Simulation summary

monoclinic Ag3 Au2 Pd2 in C2/m by PET-OMAD-S (machine-learned potential) → atomic volume 16.0 Å³ per atom
cubic Ag3 Bi1 Se4 in P-43m by N12 → atomic volume 27.9 Å³ per atom
BaCa3Ge2 in Pmc21 by r2SCAN+D3(BJ) → atomic volume 30.1 Å³ per atom
orthorhombic Nb1 S1 Se3 W1 in Pmn2$_{1}$ by r2SCAN+D3(BJ) → atomic volume 20.6 Å³ per atom
monoclinic C1 Si6 Sn5 in C2 by PBEsol → atomic volume 23.1 Å³ per atom
orthorhombic La1 Zn4 in Cmcm by r2SCAN → atomic volume 19.3 Å³ per atom; vs observed: volume 20.01 Å³/atom (296 K, diffraction)
ScNiCu in Cmcm by r2SCAN → atomic volume 14.5 Å³ per atom
monoclinic Cd6 S5 Se1 in Cm by Stillinger-Weber (force field) → atomic volume 25.3 Å³ per atom
Cd2HgSTe2 in I-4m2 by LDA → atomic volume 30.1 Å³ per atom
cubic In1 Pt2 Sc1 in Fm-3m by PET-MAD-S 1.6 (machine-learned potential) → atomic volume 17.5 Å³ per atom
rhombohedral Bi1 In1 Se2 in R3m by PBEsol → atomic volume 28.1 Å³ per atom
BiSb2Au3F18 in Immm by PET-MAD-S 1.6 (machine-learned potential) → atomic volume 21.4 Å³ per atom
α-WC by PET-OMat-S (machine-learned potential) → atomic volume 10.6 Å³ per atom; vs observed: volume 10.32 Å³/atom (diffraction)
Pt2Se3Te in C2/m by r2SCAN+D3(BJ) → atomic volume 21.7 Å³ per atom
monoclinic ordered Mg$_{0.25}$Hg$_{0.75}$S$_{0.25}$Te$_{0.75}$ in Pm by PBEsol → atomic volume 31.7 Å³ per atom
monoclinic Ag2 Hg2 Pd3 in C2/c by BEEF-vdW → atomic volume 18.3 Å³ per atom
Cu3Al in P63/mmc by PET-OMat-S (machine-learned potential) → atomic volume 12.4 Å³ per atom
cubic Be1 Li2 Sn1 in F-43m by LDA → atomic volume 14.0 Å³ per atom
hexagonal O3 Ru1 in P6$_{3}$22 by MACE-MPA-0 (machine-learned potential) → atomic volume 11.1 Å³ per atom
Fe2Ru4InGa in P4/mmm by PBEsol → atomic volume 13.7 Å³ per atom
tetragonal Ac1 B1 Li2 S4 in I-42m by r2SCAN+D3(BJ)-ATM → atomic volume 18.7 Å³ per atom
monoclinic Ag2 Ga1 in P2/m by r2SCAN → atomic volume 16.9 Å³ per atom
monoclinic Ag3 F8 Zn2 in C2/m by PBEsol → atomic volume 14.4 Å³ per atom
monoclinic Br4 Hg1 Pb2 in C2/m by r2SCAN+rVV10 → atomic volume 36.0 Å³ per atom
Ti4AgZn in P4/mmm by PBEsol → atomic volume 16.1 Å³ per atom
cubic F6 Na1 Rb2 Ru1 in Fm-3m by SevenNet-0 (machine-learned potential) → atomic volume 16.3 Å³ per atom
tetragonal Al3 Fe2 Pt1 in P4/mmm by PBEsol → atomic volume 12.3 Å³ per atom
trigonal Al1 As1 Ba1 O8 P1 in P3m1 by MACE-MPA-0 (machine-learned potential) → atomic volume 14.9 Å³ per atom
Cu4Hg2Si2Te7S in P1 by PBEsol → atomic volume 26.3 Å³ per atom
orthorhombic Cd1 O2 Rb2 in Pbcn by PBEsol → atomic volume 20.8 Å³ per atom
Pd3Se4 in C2/m by PET-OMat-S (machine-learned potential) → atomic volume 20.0 Å³ per atom
In2AsPS4Se4 in C2 by PBEsol → atomic volume 26.1 Å³ per atom